{"formula": "CsLiBa₂TiNb₂O₁₀", "sg": "P4/nmm", "xc": "DFT (r2SCAN)", "net magnetic moment μ [Bohr magnetons per atom]": 0.00}
{"formula": "MgSc₅Nb₆O₂₄", "sg": "P1̄", "xc": "DFT (r2SCAN)", "average volume per atom [Å³ per atom]": 11.6}
{"formula": "Be3ZnGa4As4Te4", "sg": "P2221", "xc": "r2SCAN+rVV10", "E_f [eV per atom]": -0.42}
{"formula": "TiGeO₄", "sg": "Cmcm", "xc": "DFT (r2SCAN)", "net magnetic moment μ [Bohr magnetons per atom]": 0.00}
{"formula": "SnSe₂ (tin diselenide)", "sg": "Pnma", "case": "(001) facet", "xc": "r2SCAN+rVV10", "surface energy γ [J/m^2]": 0.21}
{"formula": "MoSeS (molybdenum sulfide selenide)", "sg": "P6̄m2", "xc": "DFT (r2SCAN)", "shear modulus [GPa]": 26, "elastic modulus (E) [GPa]": 63}
{"formula": "Ca₅YWO₇F₅", "sg": "P1", "xc": "r2SCAN+rVV10", "E_f [eV per atom]": -3.62}
{"formula": "Li₈Cd₄InSn₂SbTe₁₆", "sg": "P4̄m2", "xc": "r2SCAN+rVV10", "shear modulus [GPa]": 10, "elastic modulus (E) [GPa]": 28}
{"formula": "Ba₂SrNiNb₂O₉", "sg": "P3̄m1", "xc": "DFT (r2SCAN)", "computed energy gap [eV]": 2.78}
{"formula": "K₃H(CO₃)", "sg": "R3̄c", "case": "(0001) facet", "xc": "r2SCAN+rVV10", "surface energy γ [J/m^2]": 0.37}
{"formula": "Sc₃As", "sg": "Cmcm", "xc": "DFT (r2SCAN)", "E_f [eV per atom]": -0.76}
{"formula": "Cs3ErAs2", "sg": "Ia-3", "xc": "DFT (r2SCAN)", "remark": "4f levels left out", "computed energy gap [eV]": 1.57}
{"formula": "Mn4ScN5", "sg": "Immm", "case": "(010) surface", "xc": "DFT (r2SCAN)", "surface energy γ [J/m^2]": 0.88}
{"formula": "MoO3", "sg": "P21", "measured": "MoO3 (Pnma): volume 12.69 Å³/atom (diffraction)", "xc": "DFT (r2SCAN)", "average volume per atom [Å³ per atom]": 14.6}
{"formula": "La₆Mg₅Be₇P₆N₂₄", "sg": "P1", "xc": "an estimate of Ce³⁺'s light (r2SCAN+U ΔSCF and a learned potential's force constants)", "estimated Ce³⁺ Stokes shift [eV]": 0.31, "estimated FWHM of each of the two Ce³⁺ emission bands at 300 K [meV]": 240}
{"formula": "Be3ScN3", "sg": "P63/mmc", "xc": "DFT (r2SCAN)", "E_f [eV per atom]": -1.41}
{"formula": "Sr₂ScO₂(BO₃)", "sg": "Ima2", "xc": "HSEsol", "net magnetic moment μ [Bohr magnetons per atom]": 0.00}
{"formula": "CoGe₂ (cobalt digermanide)", "sg": "Cmce", "xc": "DFT (r2SCAN)", "shear modulus [GPa]": 77, "elastic modulus (E) [GPa]": 197}
{"formula": "Zn4PS2I", "sg": "I-42m", "xc": "hybrid DFT (HSE06)", "computed energy gap [eV]": 2.34}
{"formula": "ScZr₂Ga", "sg": "P4/mmm", "xc": "DFT (r2SCAN)", "shear modulus [GPa]": 43, "elastic modulus (E) [GPa]": 110}
{"formula": "Ba₂Gd₅Bi₂Te₅", "sg": "I4/mmm", "xc": "DFT (r2SCAN)", "bulk modulus B0 [GPa]": 47}
{"formula": "HgCd₂S₃", "sg": "Cc", "xc": "r2SCAN+rVV10", "net magnetic moment μ [Bohr magnetons per atom]": 0.00}
{"formula": "Sr₅Ir₂O₉", "sg": "P321", "xc": "r2SCANh", "average volume per atom [Å³ per atom]": 14.3}
{"formula": "PdXe₃₅", "sg": "P6̄m2", "xc": "rev-vdW-DF2", "average volume per atom [Å³ per atom]": 58.4}
{"formula": "Sr₄La₂Bi₂Zn₃NiTa₄O₂₄", "sg": "P1̄", "xc": "DFT (r2SCAN)", "remark": "the magnetic order is undecided", "largest atom-resolved magnetic moment [μB]": 1.66, "volume magnetization μ0M [T]": 0.05, "energy change from FM to the most stable non-FM ordering [meV per magnetic atom]": 0.0}
{"formula": "wurtzite-derived BeCN₂", "case": "H in an interstitial position", "xc": "DFT (r2SCAN)", "ΔM_tot of the cell on adding one H atom [μB]": 1}
{"formula": "Ba4AcAsS4", "sg": "I4/m", "xc": "r2SCAN+rVV10", "E_f [eV per atom]": -2.28}
{"formula": "TlAg6Sc5(SeO4)12", "sg": "C2/m", "xc": "DFT (r2SCAN)", "average volume per atom [Å³ per atom]": 14.8}
{"formula": "MoB₂O₆", "sg": "Pmn2₁", "xc": "r2SCAN+U", "average volume per atom [Å³ per atom]": 13.2}
{"formula": "YGa₂Al", "sg": "P3̄m1", "case": "(0001) facet, slab: large", "xc": "RPBE", "RPBE adsorption energy of H [eV]": 0.09, "adsorption energy of CO calculated with the RPBE functional [eV]": -0.62, "ΔE_H* − ΔE_CO* from RPBE [eV]": 0.70}
{"formula": "Na2ScInSe4", "sg": "P2/m", "xc": "a fit to the RPA's screening (on r2SCAN's bands)", "screening parameter μ [Å⁻¹]": 1.19}
{"formula": "Ge₄Te₅", "sg": "P3̄m1", "xc": "r2SCAN+rVV10", "net magnetic moment μ [Bohr magnetons per atom]": 0.00}